Computed values

crystal, symmetry, system, theory, remark, result, experiment
WP, P-6m2, "+2% uniaxial strain along [11-20], other dimensions held", r²SCAN, -, N(E) within ~0.2 eV of EF 0.394 states/eV per atom; average Fermi velocity 6.599 10⁵ m/s, -
WN, P63/mmc, biaxially strained by +3% in the (0001) plane, GGA-PBEsol, -, N(E) within ~0.2 eV of EF 0.340 states/eV per atom; strain energy per atom 41.60 meV atom⁻¹; avg. in-plane stress (+ = tension) 20.96 GPa, -
Co3Ti3GeSi2, P-62m, pressure: 6 GPa, WC, -, N(E) within ~0.2 eV of EF 0.713 states/eV per atom, -
C15 Ir2Sc, Fd-3m, biaxially strained by +1.6% in the (110) plane, r²SCAN, -, N(E) within ~0.2 eV of EF 0.649 states/eV per atom, -
FePd, R-3m, -, WC, -, N(E) within ~0.2 eV of EF 0.820 states/eV per atom; average Fermi velocity 4.012 10⁵ m/s; spin polarization near the Fermi level -66.16 %; largest local spin magnetic moment μ_spin 2.861 μB, "FePd (P4/mmm): ordered moment 2.9 μB (for Fe, neutron diffraction)"
MoAg, Cmmm, -2.4% biaxial strain in the (100) plane, rSCAN, -, N(E) within ~0.2 eV of EF 0.666 states/eV per atom; average Fermi velocity 5.993 10⁵ m/s, -
TiGeSi, Fdd2, biaxially strained by +1.6% in the (001) plane, GGA-PBE, -, N(E) within ~0.2 eV of EF 0.376 states/eV per atom; strain energy per atom 8.641 meV atom⁻¹; avg. in-plane stress (+ = tension) 5.470 GPa, -
CoCu2Al2, R3m, -, MS2, -, N(E) within ~0.2 eV of EF 0.511 states/eV per atom; spin polarization near the Fermi level -15.40 %; largest local spin magnetic moment μ_spin 1.503 μB, -
WVTaN3, Amm2, uniaxially strained by +2.4% along [001], GGA-PBEsol, -, "N(E) within ~0.2 eV of EF 0.416 states/eV per atom; strain energy per atom 9.859 meV atom⁻¹; σ (uniaxial, tension positive) 13.49 GPa", -
WTi3C4, R-3m, +1% biaxial strain in the (0001) plane, GGA-PBEsol, -, N(E) within ~0.2 eV of EF 0.281 states/eV per atom; strain energy per atom 3.724 meV atom⁻¹; avg. in-plane stress (+ = tension) 5.906 GPa, -
TiYLa2O6, P3m1, -, GGA-PBEsol, -, N(E) within ~0.2 eV of EF 0.240 states/eV per atom; spin polarization near the Fermi level 98.64 %, -
Ag3In, P-3m1, "+2.4% biaxial strain in the (0001) plane, other dimensions held", GGA-PBEsol, -, N(E) within ~0.2 eV of EF 0.279 states/eV per atom; strain energy per atom 12.74 meV atom⁻¹; avg. in-plane stress (+ = tension) 4.299 GPa, -
NiPdGeSi, Pmn21, biaxially strained by -0.5% in the (100) plane, r²SCAN, -, N(E) within ~0.2 eV of EF 0.304 states/eV per atom; strain energy per atom 0.197 meV atom⁻¹; avg. in-plane stress (+ = tension) -0.147 GPa, -
Ti, Fm-3m, -, GGA-PBEsol, -, N(E) within ~0.2 eV of EF 1.653 states/eV per atom; average Fermi velocity 3.549 10⁵ m/s; direction-averaged Drude plasma frequency 6.022 eV; direction-averaged resistivity scaling figure of merit (ρ0λ) 5.270 10⁻¹⁶ Ω m²; E − E_hcp 56.73 meV atom⁻¹, Ti (P63/mmc): plasma energy 2.52 eV (Drude fit by eye to infrared optical constants)
HfMo2Si2, I4/mmm, -, r²SCAN, -, N(E) within ~0.2 eV of EF 0.900 states/eV per atom, -
In3NiPd, P3m1, -, WC, -, N(E) within ~0.2 eV of EF 0.307 states/eV per atom, -
AlSc2Sb3, P-6m2, -, vdW-DF-cx, -, N(E) within ~0.2 eV of EF 0.294 states/eV per atom, -
Al6NiCoRu, P3m1, in the RuCoNiSi6 lattice, GGA-PBEsol, -, N(E) within ~0.2 eV of EF 0.447 states/eV per atom, -
VPd5Br2, -, sheet, GGA-PBEsol, -, N(E) within ~0.2 eV of EF 0.815 states/eV per atom; spin polarization near the Fermi level 60.13 %; largest local spin magnetic moment μ_spin 0.950 μB, -
InLi3, Fm-3m, -, LDA, -, N(E) within ~0.2 eV of EF 0.377 states/eV per atom; average Fermi velocity 8.734 10⁵ m/s; isotropic shear modulus μ (Hill approximation) 20.40 GPa; E_VRH 50.51 GPa; c11 44.16 GPa; c12 26.06 GPa, -
CdB4Ge, Pmmm, in the CdB4Si lattice, GGA-PBEsol, -, N(E) within ~0.2 eV of EF 0.203 states/eV per atom, -
GaCu3Ni3Ta, Pmmm, pressure: 4 GPa, GGA-PBEsol, -, N(E) within ~0.2 eV of EF 0.939 states/eV per atom, -
ordered GaAs0.2Sb0.8, R3m, biaxially strained by -1% in the (10-10) plane, GGA-PBEsol, -, N(E) within ~0.2 eV of EF 0.025 states/eV per atom; strain energy per atom 2.060 meV atom⁻¹; avg. in-plane stress (+ = tension) -1.130 GPa, -
IrLaSi3, I4mm, biaxially strained by -2.25% in the (110) plane, GGA-PBEsol, -, N(E) within ~0.2 eV of EF 0.323 states/eV per atom; strain energy per atom 14.07 meV atom⁻¹; avg. in-plane stress (+ = tension) -5.665 GPa, -
fcc Cu, -, pressure: 2.5 GPa, LDA, -, N(E) within ~0.2 eV of EF 0.283 states/eV per atom; average Fermi velocity 11.36 10⁵ m/s, -
rock salt TiN, Fm-3m, biaxially strained by -2% in the (001) plane, RPBE, -, N(E) within ~0.2 eV of EF 0.419 states/eV per atom; average Fermi velocity 7.078 10⁵ m/s; strain energy per atom 16.73 meV atom⁻¹; avg. in-plane stress (+ = tension) -13.98 GPa, -
Co2NI, P3m1, -, GGA-PBE, doubtful, N(E) within ~0.2 eV of EF 1.029 states/eV per atom; average Fermi velocity 1.815 10⁵ m/s; spin polarization near the Fermi level -2.93 %; largest local spin magnetic moment μ_spin 1.286 μB, -
TiTaAlC, P63mc, -, r²SCAN, -, N(E) within ~0.2 eV of EF 0.336 states/eV per atom, -
L12 Co3Ta, -, -, GGA-PBEsol, -, N(E) within ~0.2 eV of EF 0.978 states/eV per atom; average Fermi velocity 2.592 10⁵ m/s, -
delta-NbN, -, -, GGA-PBE, -, N(E) within ~0.2 eV of EF 0.457 states/eV per atom; average Fermi velocity 8.638 10⁵ m/s; isotropic shear modulus μ (Hill approximation) 123.7 GPa; E_VRH 327.1 GPa; c11 638.7 GPa; c12 140.3 GPa, "shear modulus 165 GPa (Voigt average of elastic constants measured by neutron scattering), Young's modulus 400 GPa (sound velocity), C11 608 GPa (295 K, neutron scattering), C12 134 GPa (295 K, neutron scattering)"
Ag, Fm-3m, -, optB88-vdW, -, N(E) within ~0.2 eV of EF 0.276 states/eV per atom; average Fermi velocity 14.09 10⁵ m/s, -
InLi2Sb, P4/mmm, "(001) biaxial strain, ε∥ = +2.4%, ε⊥ = 0", LDA, doubtful, N(E) within ~0.2 eV of EF 0.308 states/eV per atom; average Fermi velocity 9.469 10⁵ m/s, -